DFT results

CN2TiZr2 (space group P3m1) by r2SCAN -> calculated band gap 0.00 eV
PbPdTi (space group F-43m) by QSGW -> calculated band gap 0.61 eV
S2Te (space group P63/mmc) by r2SCAN50 -> calculated band gap 2.57 eV
Ge5SSe2Te2 (space group R-3m) by SOGGA11 -> calculated band gap 0.00 eV
Ag2F8P (space group C2/m) by rev-vdW-DF2 -> calculated band gap 0.00 eV
beta-InSe (space group P63/mmc) by GW (G₀W₀@r2SCAN) -> calculated band gap 1.50 eV; vs experimental value: band gap = 1.34 eV (as the energy of the lowest free exciton, at 17 K, by optical absorption, on a single crystal)
Ba2O5Y2 (space group P21/c), in the unit cell of Ba2Bi2O5 by LDA (remark: doubtful: a control may not isolate what it is meant to, or may not be quite as described) -> calculated band gap 2.97 eV
GeInTi2 (space group P4/mmm) by vdW-DF-C09 -> calculated band gap 0.00 eV
O8Pb2Zr3 (space group C2/m) by MN12-SX (remark: doubtful: the k-points may have missed a band edge, or a crossing of bands) -> calculated band gap 4.45 eV
rock-salt OY by GW (G₀W₀@PBE) -> calculated band gap 0.00 eV
C14H14Cl2HgN2O (space group P-1) by HSE06+D3 -> calculated band gap 2.99 eV
GaN2Y (space group C2/m), in the unit cell of YInN2 by HSE06@PBE -> calculated band gap 1.51 eV